Computed values

Compound & Space group & System & Theory & Remark & Result & experimental value \\
\hline
Zn$_7$Ag & Fm$\bar{3}$m & - & DFT-r2SCAN & - & shear modulus 8 GPa; Young's modulus 22 GPa & - \\
In$_4$HgP$_4$S & R3m & - & DFT-r2SCAN & - & lattice thermal conductivity along a at 300 K by the Boltzmann equation in r2SCAN 5.98 W/(m K); lattice thermal conductivity along b at 300 K by the Boltzmann equation in r2SCAN 5.98 W/(m K); lattice thermal conductivity along c at 300 K by the Boltzmann equation in r2SCAN 1.54 W/(m K); free path beyond which half of the heat is carried at 300 K by the Boltzmann equation in r2SCAN 26.3 nm; mean lattice thermal conductivity with one isotope of each element at 300 K by the Boltzmann equation in r2SCAN 4.51 W/(m K); share of the heat-carrying phonons' scattering that is by four-phonon collisions at 300 K by the Boltzmann equation in r2SCAN 26.4 % & - \\
stannite-type copper iron tin selenide & - & - & DFT-r2SCAN & - & bulk modulus 64 GPa & - \\
Mo$_2$ThSi$_2$C & P4/mmm & - & DFT-r2SCAN & - & shear modulus 108 GPa; Young's modulus 275 GPa & - \\
rock-salt magnesium selenide & Fm$\bar{3}$m & - & DFT-r2SCAN & - & lattice thermal conductivity in its best direction at 300 K by the Boltzmann equation in r2SCAN 10.68 W/(m K) & - \\
Ba3LaO4 & C2/m & (11-1) surface & r2SCAN+rVV10 & - & surface energy 0.64 J/m2 & - \\
Bi$_2$WO$_6$ (bismuth tungsten oxide) & Aea2 & (131) slab & r2SCAN+rVV10 & - & surface energy 0.81 J/m2 & - \\
Ta3Re & Fm-3m & - & DFT-r2SCAN & - & volume 16.9 Å³/atom & - \\
L10 GaMn & - & - & vdW-DF-cx & - & volume 12.9 Å³/atom & - \\
PbCr2TeO8 & Cmmm & temperature: 300, mass of: Pb, mass: 118.7 & Boltzmann equation in r2SCAN+U, with Pb's mass set to 118.7 & without scattering by spins & mean lattice thermal conductivity at 300 K by the Boltzmann equation in r2SCAN+U, with one element's mass changed 23.39 W/(m K); lattice thermal conductivity in its best direction at 300 K by the Boltzmann equation in r2SCAN+U, with one element's mass changed 27.14 W/(m K); lattice thermal conductivity in its worst direction at 300 K by the Boltzmann equation in r2SCAN+U, with one element's mass changed 19.71 W/(m K); ratio of the best direction's lattice thermal conductivity to the worst's at 300 K by the Boltzmann equation in r2SCAN+U, with one element's mass changed 1.38; mean lattice thermal conductivity with one isotope of each element at 300 K by the Boltzmann equation in r2SCAN+U, with one element's mass changed 23.71 W/(m K); lattice thermal conductivity along a at 300 K by the Boltzmann equation in r2SCAN+U, with one element's mass changed 23.31 W/(m K) & - \\
Ca2Ir3Al9 & Cmcm & - & DFT-r2SCAN & - & phonon-limited resistivity at 300 K along the best direction in r2SCAN 26.33 μΩ cm & - \\
2H-WTe2 & P63/mmc & - & DFT-HSE06 & - & theoretical least direct gap 1.40 eV; theoretical band gap with spin-orbit coupling 0.90 eV & WTe2 (6-layer polytype, Pmn21): band gap = 0.03 eV (film, doped, 2 layers, 10 K, ARPES) \\
LiNiNbO4 & P4122 & - & DFT-HSE06 & - & volume 11.0 Å³/atom & - \\
Cs2Te3 & Cmc21 & - & AMSET without the carriers' screening of phonons (r2SCAN's bands fitted to HSE06's, with spin-orbit coupling) & - & mobility of electrons at 600 K by AMSET 22 cm²/(V s); peak power factor with electrons at 600 K by AMSET 7.0 μW/(cm K²); Seebeck coefficient with 10¹⁹ electrons per cm³ at 600 K by AMSET -340 μV/K; peak figure of merit with electrons at 600 K for an assumed lattice 0.33; mobility of electrons at 600 K by AMSET along the second-best axis 22 cm²/(V s); rate at which polar phonons scatter electrons in the pure crystal at 600 K 172.5 per ps & - \\
La$_2$Zr$_2$O$_7$ (lanthanum zirconium oxide) & Fd$\bar{3}$m & - & HSEsol & - & electronic permittivity 4.23; lowest optical vibration at Γ 57 cm⁻¹; highest vibration at Γ, with the longitudinal shift 760 cm⁻¹ & - \\
SrTe$_2$ & I4/mcm & - & Boltzmann equation in r2SCAN+rVV10 & - & share of the lattice thermal conductivity that is tunnelling between modes at 300 K by the Boltzmann equation in r2SCAN 5.00 %; ratio of the best direction's lattice thermal conductivity to the worst's at 300 K by the Boltzmann equation in r2SCAN 1.17; lattice thermal conductivity in its worst direction at 300 K by the Boltzmann equation in r2SCAN 1.79 W/(m K); mean width of the phonons, as a share of their frequency, at 300 K by the Boltzmann equation in r2SCAN 2.30 %; mean lattice thermal conductivity at 300 K by the Boltzmann equation in r2SCAN 1.99 W/(m K) & - \\